Calculated properties

[HSE06@PBE] NaBiF4(11-20) (space group R-3m, #166), d_slab = 8.0 Å: calculated min. direct gap = 5.850 eV
[HSE06] 2H-GaS: calculated min. direct gap = 2.595 eV; vs experimental value: smallest direct gap 2.92 eV (modulated reflectance at room temperature)
[HSE06@PBE] In3Ga3Se2Te4 (space group Cm, #8): calculated min. direct gap = 1.152 eV
[HSE06] α-cristobalite SiO2(100), d_slab = 12.7 Å: calculated min. direct gap = 3.842 eV; vs experimental value: bulk SiO2 (P42/mnm): optical gap 8.75 eV (single crystal, 290 K, optical absorption threshold)